{"compound": "MgCr2O4", "space_group": "Cmcm", "method": "r2SCAN0", "c33 [GPa]": 412, "c44 [GPa]": 147, "c66 [GPa]": 132}
{"compound": "europium iron garnet (Eu3Fe5O12)", "method": "revPBE+D3", "c33 [GPa]": 206, "c44 [GPa]": 55.5, "c66 [GPa]": 55.5, "observed": "C44 = 76.2 GPa (garnet, single crystal, 300 K)"}
{"compound": "cubic CaF2", "method": "r2SCAN0", "c33 [GPa]": 177, "c44 [GPa]": 37.6, "c66 [GPa]": 37.6, "observed": "C44 = 33.7 GPa (single crystal, 298 K, adiabatic), C66 = 33.8 GPa (fluorite, single crystal)"}
{"compound": "tetragonal WSi2", "space_group": "I4/mmm, no. 139", "method": "r2SCANh", "c33 [GPa]": 609, "c44 [GPa]": 231, "c66 [GPa]": 224, "observed": "C33 = 552.3 GPa, C44 = 211.6 GPa, C66 = 217.5 GPa"}
{"compound": "TbB4", "space_group": "P4/mbm, no. 127", "method": "MS2", "c33 [GPa]": 460, "c44 [GPa]": 117, "c66 [GPa]": 142}
{"compound": "alpha-NbO2", "method": "HSE06+D3", "c33 [GPa]": 432, "c44 [GPa]": 94.3, "c66 [GPa]": 55.6, "observed": "C33 = 388 GPa (low-temperature phase (distorted rutile), single crystal, low temperature), C44 = 94 GPa (295 K, ultrasonic velocities), C66 = 57 GPa (295 K, ultrasonic velocities)"}
{"compound": "euclase (BeAlSiO4(OH))", "method": "RPBE", "c33 [GPa]": 281, "c44 [GPa]": 95.3, "c66 [GPa]": 72.9}
{"compound": "hcp Ho", "space_group": "P63/mmc", "method": "revPBE", "c33 [GPa]": 82.7, "c44 [GPa]": 26.8, "c66 [GPa]": 27.5, "observed": "C33 = 81.1 GPa (hcp, 300 K), C44 = 25.9 GPa (single crystal)"}
{"compound": "antiferroelectric orthorhombic PbHfO3", "method": "r2SCAN+D4", "c33 [GPa]": 266, "c44 [GPa]": 78.8, "c66 [GPa]": 87.5}
{"compound": "Mn3O4", "space_group": "I41/amd, no. 141", "method": "revPBE+D3", "remark": "D3 may have made this false", "c33 [GPa]": 142, "c44 [GPa]": 41.3, "c66 [GPa]": 21.1}
{"compound": "yttrium aluminum garnet (Y3Al5O12)", "method": "revPBE", "c33 [GPa]": 285, "c44 [GPa]": 102, "c66 [GPa]": 102, "observed": "C44 = 115 GPa (ultrasonic velocities)"}
{"compound": "RhSb3", "space_group": "Im-3, no. 204", "method": "revPBE", "c33 [GPa]": 164, "c44 [GPa]": 44.5, "c66 [GPa]": 44.5}